DFT results

Calculations on Ba2Au2Ag2SnGe3 [C2] with GGA-PBEsol yield a theoretical density of 8.803 g/cm^3, a nearest-neighbor distance averaged over all atoms of 2.802 Å, an a of 6.574 Å, a unit cell dimension b of 10.69 Å, a c lattice constant of 6.552 Å and a cell angle beta (conventional cell) of 90.19 °.
Calculations on Ca$_{4}$N$_{2}$HI [#166] with r²SCAN yield a theoretical density of 3.397 g/cm^3, a nearest-neighbor distance averaged over all atoms of 2.585 Å, an a of 3.698 Å, a c lattice constant of 39.16 Å and an avg. NN distance at the I site (6 neighbors) of 3.263 Å.
With rVV10, we obtain for KZnCl$_{3}$ [#36] a theoretical density of 2.411 g/cm^3, a nearest-neighbor distance averaged over all atoms of 2.434 Å, an a of 3.963 Å, a unit cell dimension b of 20.38 Å, a c lattice constant of 7.191 Å and an avg. NN distance at the K site (5 neighbors) of 3.045 Å.
Calculations on CdHgSe$_{2}$ [#123] with r²SCAN yield a theoretical density of 8.384 g/cm^3, a nearest-neighbor distance averaged over all atoms of 2.840 Å, an average distance from Cd to its 6 nearest neighbors of 2.857 Å and an average distance from Hg to its 6 nearest neighbors of 2.857 Å.
Calculations on V4GaSi [P4/mmm] with r²SCAN yield a theoretical density of 6.295 g/cm^3, a nearest-neighbor distance averaged over all atoms of 2.566 Å, an a of 3.124 Å, a c lattice constant of 8.152 Å and an avg. NN distance at the Si site (10 neighbors) of 2.589 Å.
With GGA-PBEsol, we obtain for LaNiBi [#194] a theoretical density of 9.340 g/cm^3, a nearest-neighbor distance averaged over all atoms of 2.834 Å, an a of 4.489 Å, a c lattice constant of 8.283 Å and an avg. NN distance at the Bi site (3 neighbors) of 2.592 Å.
With r²SCAN, we obtain for LuSc$_{3}$GaN$_{5}$ [#160] a theoretical density of 6.573 g/cm^3, a nearest-neighbor distance averaged over all atoms of 2.234 Å, an a of 3.193 Å, a c lattice constant of 38.59 Å and an avg. NN distance at the Lu site (6 neighbors) of 2.304 Å.
Calculations on Ti$_{2}$Ag$_{2}$InGa [#187] with r²SCAN yield a theoretical density of 7.839 g/cm^3, a nearest-neighbor distance averaged over all atoms of 2.692 Å, an a of 4.558 Å, a c lattice constant of 5.840 Å and an avg. NN distance at the Ag site (11 neighbors) of 2.890 Å.
Calculations on Tl2SnMg2Te4 [C2/m] with r²SCAN yield a theoretical density of 5.891 g/cm^3, a nearest-neighbor distance averaged over all atoms of 2.988 Å, an a of 16.91 Å, a unit cell dimension b of 4.538 Å, a c lattice constant of 8.459 Å and a cell angle beta (conventional cell) of 109.4 °.
Calculations on BaNi2Ge2O7 [I4/mmm] with r²SCAN (remark: not the ground state) yield a theoretical density of 6.610 g/cm^3, a nearest-neighbor distance averaged over all atoms of 2.006 Å, an a of 3.994 Å, a c lattice constant of 16.12 Å and an avg. NN distance at the Ge site (6 neighbors) of 1.950 Å.
Calculations on AgCdSeF [#129] with r²SCAN yield a theoretical density of 7.476 g/cm^3, a nearest-neighbor distance averaged over all atoms of 2.570 Å, an a of 3.902 Å, a c lattice constant of 9.286 Å and an avg. NN distance at the Cd site (4 neighbors) of 2.361 Å.
With GGA-PBEsol, we obtain for KBaSb [#194] a theoretical density of 4.408 g/cm^3, a nearest-neighbor distance averaged over all atoms of 3.451 Å, an a of 5.638 Å, a c lattice constant of 8.160 Å and an avg. NN distance at the K site (3 neighbors) of 3.255 Å.
With r²SCAN, we obtain for In$_{3}$Al$_{3}$Sb$_{2}$As$_{4}$ [#156] a theoretical density of 4.823 g/cm^3, a nearest-neighbor distance averaged over all atoms of 2.570 Å, an a of 4.286 Å, a c lattice constant of 20.96 Å and an avg. NN distance at the Sb site (4 neighbors) of 2.669 Å.
With r²SCAN, we obtain for La4ZnIn [P4/mmm] a theoretical density of 6.480 g/cm^3, a nearest-neighbor distance averaged over all atoms of 3.320 Å, an a of 3.964 Å, a c lattice constant of 12.00 Å and an average distance from the La site to its first coordination shell of 3.568 Å.
Calculations on Ga$_{5}$N$_{2}$Sb$_{3}$ [#160] with r²SCAN yield a theoretical density of 5.747 g/cm^3, a nearest-neighbor distance averaged over all atoms of 2.264 Å, an a of 3.910 Å, a c lattice constant of 48.57 Å and an avg. NN distance at the Sb site (4 neighbors) of 2.567 Å.
With r²SCAN, we obtain for Ca$_{2}$AgCuP$_{2}$ [#187] a theoretical density of 4.409 g/cm^3, a nearest-neighbor distance averaged over all atoms of 2.639 Å, an a of 4.183 Å, a c lattice constant of 7.793 Å and an avg. NN distance at the Ag site (3 neighbors) of 2.415 Å.
Calculations on W$_{3}$Mo$_{3}$Al$_{2}$ [#115] with r²SCAN yield a theoretical density of 12.03 g/cm^3, a nearest-neighbor distance averaged over all atoms of 2.718 Å, an a of 4.331 Å, a c lattice constant of 6.572 Å and an avg. NN distance at the Al site (12 neighbors) of 2.833 Å.
Calculations on PtPdAgGa [P4mm] with r²SCAN yield a theoretical density of 13.01 g/cm^3, a nearest-neighbor distance averaged over all atoms of 2.663 Å, an a of 2.911 Å, a c lattice constant of 7.216 Å and an avg. NN distance at the Ga site (12 neighbors) of 2.699 Å.
Calculations on WTi$_{3}$N$_{4}$ [#25] with r²SCAN yield a theoretical density of 8.142 g/cm^3, a nearest-neighbor distance averaged over all atoms of 2.134 Å, an a of 2.867 Å, a unit cell dimension b of 5.483 Å, a c lattice constant of 4.975 Å and an avg. NN distance at the Ti site (6 neighbors) of 2.155 Å.
Calculations on TiY$_{3}$N$_{4}$ [#6] with r²SCAN yield a theoretical density of 4.892 g/cm^3, a nearest-neighbor distance averaged over all atoms of 2.123 Å, an a of 4.892 Å, a unit cell dimension b of 3.892 Å, a c lattice constant of 6.609 Å and a cell angle beta (conventional cell) of 90.00 °.
Calculations on SrZrP$_{2}$O$_{8}$ [#164] with HSE yield a theoretical density of 3.599 g/cm^3, a nearest-neighbor distance averaged over all atoms of 1.672 Å, an a of 5.242 Å, a c lattice constant of 7.151 Å and an avg. NN distance at the Sr site (12 neighbors) of 2.899 Å.
Calculations on TaCoAl [#74] with r²SCAN yield a theoretical density of 10.80 g/cm^3, a nearest-neighbor distance averaged over all atoms of 2.533 Å, an a of 4.923 Å, a unit cell dimension b of 4.977 Å, a c lattice constant of 6.698 Å and an avg. NN distance at the Co site (6 neighbors) of 2.435 Å.
Calculations on MgTi2O5 [Cmcm] with r²SCAN yield a theoretical density of 3.169 g/cm^3, a nearest-neighbor distance averaged over all atoms of 1.820 Å, an a of 3.702 Å, a unit cell dimension b of 9.999 Å, a c lattice constant of 11.33 Å and an average distance from the Ti site to its first coordination shell of 1.673 Å. Experiment gives MgTi2O5 (Cmcm) a density of 3.58 g/cm³ and a = 3.739, b = 9.719, c = 10.016 Å (powder XRD, on the paper's own axes).
With r²SCAN, we obtain for AuGeP$_{2}$ [#122] a theoretical density of 6.644 g/cm^3, a nearest-neighbor distance averaged over all atoms of 2.367 Å, an a of 5.566 Å, a c lattice constant of 10.70 Å and an avg. NN distance at the Au site (4 neighbors) of 2.406 Å.
Calculations on Ir$_{4}$PdPt$_{3}$ [#139] with r²SCAN yield a theoretical density of 20.67 g/cm^3, a nearest-neighbor distance averaged over all atoms of 2.742 Å, an a of 5.516 Å, a c lattice constant of 7.711 Å and an avg. NN distance at the Ir site (12 neighbors) of 2.748 Å.
Calculations on Mo$_{2}$Rh$_{3}$Ni [#187] with GGA-PBEsol yield a theoretical density of 11.33 g/cm^3, a nearest-neighbor distance averaged over all atoms of 2.624 Å, an a of 2.720 Å, a c lattice constant of 12.79 Å and an avg. NN distance at the Rh site (12 neighbors) of 2.684 Å.
Calculations on Au$_{3}$In [#221] with r²SCAN yield a theoretical density of 15.89 g/cm^3, a nearest-neighbor distance averaged over all atoms of 2.965 Å, an a of 4.194 Å and an avg. NN distance at the Au site (12 neighbors) of 2.965 Å.
With GGA-PBEsol, we obtain for Au2Cu3AgIn2 [C222] a theoretical density of 12.11 g/cm^3, a nearest-neighbor distance averaged over all atoms of 2.773 Å, an a of 5.612 Å, a unit cell dimension b of 7.990 Å, a c lattice constant of 5.637 Å and an avg. NN distance at the Cu site (12 neighbors) of 2.813 Å.
Calculations on SrCa$_{2}$N$_{2}$ [#164] with r²SCAN yield a theoretical density of 3.523 g/cm^3, a nearest-neighbor distance averaged over all atoms of 2.481 Å, an a of 3.973 Å, a c lattice constant of 6.749 Å and an avg. NN distance at the N site (7 neighbors) of 2.630 Å.
Calculations on SrCa$_{3}$Au$_{4}$Sb$_{4}$ [#42] with r²SCAN yield a theoretical density of 7.626 g/cm^3, a nearest-neighbor distance averaged over all atoms of 2.912 Å, an a of 8.755 Å, a unit cell dimension b of 9.238 Å, a c lattice constant of 15.97 Å and an average distance from Sr to its 12 nearest neighbors of 3.461 Å.
With r²SCAN, we obtain for Fr$_{2}$LuAgI$_{2}$Br$_{4}$ [#139] a theoretical density of 5.651 g/cm^3, a nearest-neighbor distance averaged over all atoms of 3.043 Å, an a of 8.056 Å, a c lattice constant of 11.79 Å, an average distance from Br to its 2 nearest neighbors of 2.848 Å and an average distance from I to its 2 nearest neighbors of 2.949 Å.
With HSE, we obtain for Mg2Hg2Zn3Te7 [R3m] a theoretical density of 5.677 g/cm^3, a nearest-neighbor distance averaged over all atoms of 2.721 Å, an a of 4.498 Å and an avg. NN distance at the Mg site (4 neighbors) of 2.778 Å.